Simulation summary

When BeIn2SiN4 (I-42m, #121) is calculated with DFT (PBEsol), the orientationally averaged refractive index in the long-wavelength limit is 2.515.

When CaBeSe2 (Cm, #8) is calculated with DFT (PBEsol), the orientationally averaged refractive index in the long-wavelength limit is 2.432.

When Sr2SSe (P4/mmm) is calculated with r2SCAN meta-GGA, the orientationally averaged refractive index in the long-wavelength limit is 2.116 and the signed birefringence (n_ε − n_ω) is -0.003.

We ran DFT (PBEsol) on wurtzite boron monoarsenide (under 16 GPa pressure) and found that its orientationally averaged refractive index in the long-wavelength limit is 3.073 and its signed birefringence (n_ε − n_ω) is 0.090. In the lab, BAs (F-43m) at ambient pressure shows a refractive index of 3.29 (at 657 nm, Fabry-Perot interference).

We ran DFT (PBEsol) on Al3N2P (P31m, #157) and found that its orientationally averaged refractive index in the long-wavelength limit is 2.571.

We ran DFT (PBEsol) on Sr3Al2O6 (I4/mmm) and found that its orientationally averaged refractive index in the long-wavelength limit is 1.931 and its signed birefringence (n_ε − n_ω) is 0.016. Measurements on Sr3Al2O6 (phase not stated) find a refractive index of 1.728 (at 589 nm).

When InAsO4 (indium orthoarsenate) (I4_1/a, #88) is calculated with DFT (PBEsol), the orientationally averaged refractive index in the long-wavelength limit is 2.198.

We ran DFT (PBEsol) on Lu2C3N6 (C2/m) and found that its orientationally averaged refractive index in the long-wavelength limit is 2.190.

We ran DFT (PBEsol) on Zr2N2O (I4/mmm, #139) and found that its orientationally averaged refractive index in the long-wavelength limit is 2.432.

We ran DFT-LDA on RaSnO3 (Pm-3m, #221) (remark: doubtful) and found that its orientationally averaged refractive index in the long-wavelength limit is 2.342.

When GaPSSe3 (P1, #1) is calculated with DFT (PBEsol), the orientationally averaged refractive index in the long-wavelength limit is 2.732.

When CsLi2TeBr (I4mm) is calculated with DFT (PBEsol), the orientationally averaged refractive index in the long-wavelength limit is 1.990 and the signed birefringence (n_ε − n_ω) is -0.057.

When CsKLi2Te2 (P4mm) is calculated with DFT (PBEsol), the orientationally averaged refractive index in the long-wavelength limit is 2.167 and the signed birefringence (n_ε − n_ω) is -0.094.

When YGaAl2N4 (P-42m, #111) is calculated with DFT (PBEsol), the orientationally averaged refractive index in the long-wavelength limit is 2.458 and the signed birefringence (n_ε − n_ω) is 0.034.

When Zn2SnSiN4 (I-4, #82) is calculated with DFT (PBEsol), the orientationally averaged refractive index in the long-wavelength limit is 2.513.

We ran DFT (PBEsol) on PbGe2S6 (Fdd2) (remark: doubtful) and found that its orientationally averaged refractive index in the long-wavelength limit is 2.984.

We ran DFT (PBEsol) on Mg2SnSiP4 (I-4) and found that its orientationally averaged refractive index in the long-wavelength limit is 3.025.

We ran r2SCAN+D3(BJ) on ZnMoO4 (zinc molybdenum oxide) (P2_1/c, #14) and found that its orientationally averaged refractive index in the long-wavelength limit is 1.521.

When ScCuS2 (R3m, #160) is calculated with DFT (PBEsol), the orientationally averaged refractive index in the long-wavelength limit is 3.311.

When RbLuTe2 (P6_3/mmc, #194) is calculated with DFT (PBEsol), the orientationally averaged refractive index in the long-wavelength limit is 2.637 and the signed birefringence (n_ε − n_ω) is -0.421.

When Cd4S3Se (Pmm2, #25) is calculated with r2SCAN meta-GGA (remark: doubtful: two programs disagree under PBEsol), the orientationally averaged refractive index in the long-wavelength limit is 2.400. Measurements on CdSe0.25S0.75 (alloy, P63mc) find a refractive index of 2.32 (film, transmission).

We ran DFT (PBEsol) on HgZnSi2P4 (I-4, #82) and found that its orientationally averaged refractive index in the long-wavelength limit is 3.512.

When BaSnO3 (barium metastannate) (R-3c, #167) is calculated with DFT (PBEsol) (remark: doubtful), the orientationally averaged refractive index in the long-wavelength limit is 2.228. Experimentally, BaSnO3 (cubic perovskite, Pm-3m) has a refractive index of 1.94 (single crystal, at 1000 nm).

When Ba2AuO2Br (R-3m, #166) is calculated with DFT (PBEsol), the orientationally averaged refractive index in the long-wavelength limit is 1.982 and the signed birefringence (n_ε − n_ω) is 0.014.

When Li2AgPO4 (I-42m) is calculated with DFT (PBEsol), the orientationally averaged refractive index in the long-wavelength limit is 1.815 and the signed birefringence (n_ε − n_ω) is -0.067.

We ran DFT (PBEsol) on La4Se3O4 (Amm2) (-0.8% biaxial strain in the (010) plane) (remark: doubtful) and found that its orientationally averaged refractive index in the long-wavelength limit is 3.313.

When chalcopyrite zinc silicon nitride (+1.2% equibiaxial strain in (001)) is calculated with DFT (PBEsol), the orientationally averaged refractive index in the long-wavelength limit is 2.292 and the signed birefringence (n_ε − n_ω) is -0.038. In the lab, ZnSiN2 (Pna21) shows a refractive index of 2.179 (film, at 676.4 nm, in the basal plane, TE min guided mode, assumed to be n_x).

When CsAuO (Cmcm, #63) is calculated with r2SCAN meta-GGA (remark: doubtful: two programs disagree under PBEsol), the orientationally averaged refractive index in the long-wavelength limit is 1.860.

When ScNbO4 (scandium orthoniobate) (C2/m, #12) is calculated with DFT (PBEsol), the orientationally averaged refractive index in the long-wavelength limit is 2.163.

We ran DFT (PBEsol) on SnSi4C5 (I-4, #82) and found that its orientationally averaged refractive index in the long-wavelength limit is 2.791 and its signed birefringence (n_ε − n_ω) is 0.014.

We ran DFT (PBEsol) on SnGe3Se8 (P-4) and found that its orientationally averaged refractive index in the long-wavelength limit is 2.859.

When Ge2BO3Br (P321, #150) is calculated with DFT (PBEsol), the orientationally averaged refractive index in the long-wavelength limit is 2.281 and the signed birefringence (n_ε − n_ω) is 0.035.